Simulation summary

NbBO4 [I41/a] by r²SCAN → modulus of elasticity in shear 138 GPa, tensile modulus 359 GPa
Mg4B7F [P-3m1] by anisotropic Eliashberg theory in r²SCAN → anisotropic Migdal–Eliashberg critical temperature Tc calculated with r²SCAN 37.1 K
InSbS3 [P21/m] by HSE06 → calculated bandgap 2.14 eV
Al2BeTb2B7 [Amm2] by a learned potential, on a structure that the potential relaxed and DFT didn't → mean atomic volume of the structure optimised with a machine-learned potential and not with DFT 10.50 Å3/atom, E_f (MLIP energy and geometry, not DFT-relaxed) -0.457 eV atom⁻¹, energy relative to competing phases from a machine-learning potential, on a geometry optimized with the potential but not with DFT 38 meV per atom
Ir3W2B5 [Amm2] by r²SCAN+rVV10 → modulus of elasticity in shear 161 GPa, tensile modulus 415 GPa
rock-salt GeS [Fm-3m], (210) surface by r²SCAN (remark: perhaps lowered by a distortion) → surface formation energy 0.12 J/m²
ZnCdSi2As4 [I-4] by r²SCAN → ρ_calc 4.88 g cm⁻³, formation energy ΔEcp relative to the most competing phases 12 meV per atom, E_coh 3.15 eV atom⁻¹
Bi4SnIn4 [I4/m] by r²SCAN+rVV10, with independent particles → optical constant k of the film at 193 nm 1.95, n_film(193 nm) 0.31
WSc2B6 (30-34) [P63/mmc] by r²SCAN → work function φ 4.11 eV
Li2ZnI4 [Fd-3m] by r²SCAN+rVV10 → mean atomic volume 30.3 Å3/atom [experiment: Li2ZnI4 (Pnma): volume = 31.79 Å³/atom (diffraction)]
CdSrOS [P63mc], bands: hse06, direction: fastest, kelvin: 300, field: 100, length: 50 by ensemble Monte Carlo (on r²SCAN's valleys corrected by HSE06) → peak electron drift velocity 1.91 10⁷ cm/s, electric field to reach 90% of the maximum electron drift velocity 150 kV/cm, drift velocity of electrons in an electric field of 100 kV/cm 1.24 10⁷ cm/s, average electron energy at 100 kV/cm 0.076 eV, average electron transit velocity for the first 50 nm traveled in a 100 kV/cm field 1.15 10⁷ cm/s, MC-simulated electron mobility μn along the applied field 190 cm²/Vs
KZnGa2P3 [Ama2], temperature: 300 by HSE06 → κL,c (300 K, BTE, HSE06) 1.74 W/(m·K)
VSi2 [Fddd], spin-orbit: if heavy by linear response in r²SCAN → EPC constant λ 0.27
cubic Y2O3, treated as non-magnetic by vdW-DF-cx → mean atomic volume 14.8 Å3/atom [experiment: Y2O3 (Ia-3): volume = 15.07 Å³/atom (298 K, diffraction)]
Al4Ga2Pt3 [P-3m1] by r²SCAN → absolute reflectance anisotropy between polarizations at 532 nm 2 points
CoNiSi4 [P4/mmm] by phonons alone in PBEsol, at 300 K → electron MFP at 300 K 21.9 nm